First-principles data

Li3NbO4 [I4/mmm], +1.5% biaxial strain in the (110) plane; r²SCAN+D3(BJ)-ATM; atomic volume: 9.0 Å³/atom [experiment: unstrained Li3NbO4 (C2/m): volume = 9.39 Å³/atom (20 K, diffraction)]
Rb2KAu3Sb2 [R-3m], at 2 GPa; r²SCAN; atomic volume: 30.4 Å³/atom
α-PbO2-type SnO2, +2.4% isotropic strain within the (001) plane; BLYP; atomic volume: 13.1 Å³/atom [experiment: unstrained SnO2 (P42/mnm): volume = 11.91 Å³/atom (diffraction)]
Ta2CB [No. 187]; GGA-PBEsol; atomic volume: 13.5 Å³/atom
HfSe2 [No. 166], pressure: 1 GPa; rev-vdW-DF2; atomic volume: 24.8 Å³/atom
Ca3NF3 [No. 221]; PET-MAD-S 1.6 (machine-learned potential); atomic volume: 15.7 Å³/atom
Pb2BiNbO6 [C2/m]; r²SCAN+rVV10; atomic volume: 14.9 Å³/atom
RbMgAuS2 [No. 67]; WC; atomic volume: 25.1 Å³/atom
Ta3Cu [No. 65]; GGA-PBEsol; atomic volume: 16.2 Å³/atom
Mg3HgTe4 [No. 215]; PET-OMat-S (machine-learned potential); atomic volume: 35.1 Å³/atom
1T-NbSe2; vdW-DF-cx; atomic volume: 21.7 Å³/atom [experiment: NbSe2 (P-6m2): volume = 22.24 Å³/atom (diffraction)]
LaScPd2Ga2 [P-3m1]; vdW-DF2; atomic volume: 21.9 Å³/atom